First-principles data

Li<sub>2</sub>LaCu<sub>4</sub> (I4/mmm) by DFT-r2SCAN -> density 6.04 g/cc, energy relative to competing phases 35 meV per atom, cohesive energy E<sub>c</sub> 3.31 eV atom⁻¹, D(E<sub>F</sub>) 0.58 per eV per atom
double perovskite Ba<sub>2</sub>MnMoO<sub>6</sub> by r²SCAN+U+rVV10 -> mean atomic volume 13.6 Å³ per atom [experiment: volume = 13.69 Å³/atom (diffraction)]
RbAg<sub>2</sub>As (P4/nmm) by DFT-r2SCAN -> formation energy per atom -0.31 eV atom⁻¹
Ba<sub>3</sub>Y<sub>2</sub>Fe<sub>3</sub>O<sub>12</sub> (P1) by r²SCAN+U -> calculated minimum direct band gap 1.01 eV
Na<sub>4</sub>LiAu<sub>3</sub>O<sub>4</sub> (Cm) by r²SCANh -> calculated energy band gap 2.73 eV
Cs<sub>2</sub>TlCrSe<sub>3</sub> (C2/m) by DFT-PBE -> net spin moment 0.00 μ_B/atom
Sr<sub>3</sub>Fe<sub>2</sub>RuO<sub>9</sub> (P4/mmm) by DFT-r2SCAN -> density 5.87 g/cc, energy relative to competing phases 31 meV per atom, cohesive energy E<sub>c</sub> 5.32 eV atom⁻¹, D(E<sub>F</sub>) 0.18 per eV per atom
V<sub>2</sub>Mn<sub>4</sub>BeAl (P4/nmm) by DFT-r2SCAN -> density 5.72 g/cc, energy relative to competing phases 45 meV per atom, cohesive energy E<sub>c</sub> 3.95 eV atom⁻¹, D(E<sub>F</sub>) 0.51 per eV per atom
LaNbF<sub>8</sub> (Cccm) by DFT-HSE06 -> calculated energy band gap 6.24 eV
Rb2Ge2O3 (I213) by r²SCAN+rVV10 -> formation energy per atom -1.62 eV atom⁻¹
SiF<sub>4</sub> (I-43m) by optB86b-vdW -> density 2.20 g/cc, energy relative to competing phases -3131 meV per atom [experiment: density = 2.12 g/cm³ (cubic)]
Cs<sub>3</sub>MnAs<sub>2</sub> (Ibam) by r²SCAN+rVV10 -> mean atomic volume 37.4 Å³ per atom
YAsS (Pnma) by DFT-r2SCAN -> density 5.20 g/cc, energy relative to competing phases -54 meV per atom, cohesive energy E<sub>c</sub> 5.11 eV atom⁻¹, D(E<sub>F</sub>) 0.01 per eV per atom
FeF3 (P4/mbm) by r²SCAN+U -> net spin moment 0.00 μ_B/atom
La<sub>3</sub>Tl<sub>5</sub> (Cmcm) by DFT-PBE -> density 9.72 g/cc, energy relative to competing phases -38 meV per atom, cohesive energy E<sub>c</sub> 3.26 eV atom⁻¹, D(E<sub>F</sub>) 0.74 per eV per atom
EuAu2Si2 (I4/mmm) by DFT-r2SCAN -> largest atom-resolved magnetic moment 6.76 μB, volume magnetization μ<sub>0M</sub> 0.00 T, spin polarization ratio at the Fermi energy (absolute value) 0.0 %, ferromagnetic stabilization energy relative to the lowest competing magnetic order -8 meV per magnetic atom